Simulation summary

## cobalt metal (Co) (space group Fm-3m, #225)
LDA results
N(E) within ~0.2 eV of EF: 1.289 states/eV per atom
average band velocity magnitude at EF: 3.412 10⁵ m/s
spin polarization around the Fermi energy: -48.72 %
largest local magnetic moment (spin contribution): 1.488 μB
lab value: Co (cubic close-packed (fcc), nanocrystalline, Fm-3m): ordered moment = 1.8 μB (film, 21.6 nm, for Co, 300 K, SQUID magnetometry)

## Cd2BiAsSe6 (space group P31m, #157)
GGA-PBE results
mean atomic volume: 27.1 Å³ per atom

## ordered Zr0.5Ti0.5N (space group R-3m, #166), +1.5% biaxial strain parallel to (0001)
GGA-PBEsol results
mean atomic volume: 10.8 Å³ per atom

## potassium chromite (KCrO2) (space group C2/m, #12), +2% equibiaxial strain in (100), other strain components zero
GGA-PBEsol results
magnetization M: 0.00 Bohr magnetons per atom

## antiperovskite Cr3PtN, +3.6% biaxial strain parallel to (111)
GGA-PBE results
mean atomic volume: 11.8 Å³ per atom

## bcc metallic lead
SevenNet-l3i5 (machine-learned potential) results
remark: doubtful: the cell is unstable against strain in DFT
elastic stiffness constant C11: 32.67 GPa
elastic stiffness constant C12: 36.75 GPa
elastic stiffness constant C44: 5.73 GPa

## Tl3Ga3Se4Te2, freestanding sheet
HSE06@PBE results
remark: doubtful
valence band maximum below the vacuum level: 6.10 eV

## stannous oxide (SnO), freestanding sheet
GGA-PBE results
valence band maximum below the vacuum level: 5.36 eV

## tetragonal SrTiO3 (space group I4/mcm)
HSE06+D3(BJ)-ATM results
calculated minimum vertical band gap: 3.475 eV
lab value: band gap = 3.26 eV (perovskite, single crystal, 3 K, optical absorption)

## AuCuSn2 (space group P-3m1, #164), uniaxially strained by +1.2% along [0001]
PBEsol+SOC results
N(E) within ~0.2 eV of EF: 0.324 states/eV per atom
average band velocity magnitude at EF: 11.14 10⁵ m/s

## InBAsSb (space group Pmm2, #25)
MACE-MPA-0 (machine-learned potential) results
E_f: 0.20 eV/atom

## TiPtS4 (space group P2/m, #10)
GW (G₀W₀@PBE) results
calculated minimum vertical band gap: 1.038 eV

## Na2GeS3 (space group Cmc21, #36)
rSCAN results
remark: doubtful
me*: 0.51 m₀

## ordered Ta0.5Nb0.5C (space group P4/mmm, #123)
GGA-PBE results
average band velocity magnitude at EF: 8.481 10⁵ m/s

## Ti2P4Te (space group P-6m2, #187)
PET-OMAD-S (machine-learned potential) results
E_f: 0.04 eV/atom

## Cs3Cr5O9 (space group P31m, #157)
r²SCAN results
largest local magnetic moment (spin contribution): 3.060 μB

## GaAlB2N4 (space group Cm), -3% biaxial strain in the (100) plane, other dimensions held
r2SCAN+D3(BJ) results
me*: 0.58 m₀

## Cd3MgZn2O6 (space group P31m, #157), uniaxially strained by -1% along [11-20]
r²SCAN results
remark: without LO-TO splitting
ω_max(Γ): 561 1/cm

## MgCdTe2 (space group R3m), +0.75% biaxial strain in the (0001) plane
GGA-PBEsol results
mean atomic volume: 34.1 Å³ per atom

## D019 V3Sn
r²SCAN results
mean atomic volume: 15.4 Å³ per atom
lab value: volume = 15.99 Å³/atom (diffraction)

## Ga2AlP2As (space group P3m1, #156)
GGA-PBE results
remark: without LO-TO splitting
ω_max(Γ): 432 1/cm

## Fe3Ni4Hg (space group Pmmm, #47), +0.8% biaxial strain parallel to (001)
PET-OMat-S (machine-learned potential) results
mean atomic volume: 12.4 Å³ per atom

## cadmium(II) iodide (CdI2), freestanding sheet, in-plane εxx = εyy = +0.8%
HSE results
electron affinity χ: 3.46 eV

## NaLaSbI (space group P4/mmm)
PET-OMat-S (machine-learned potential) results
bulk modulus B0: 35 GPa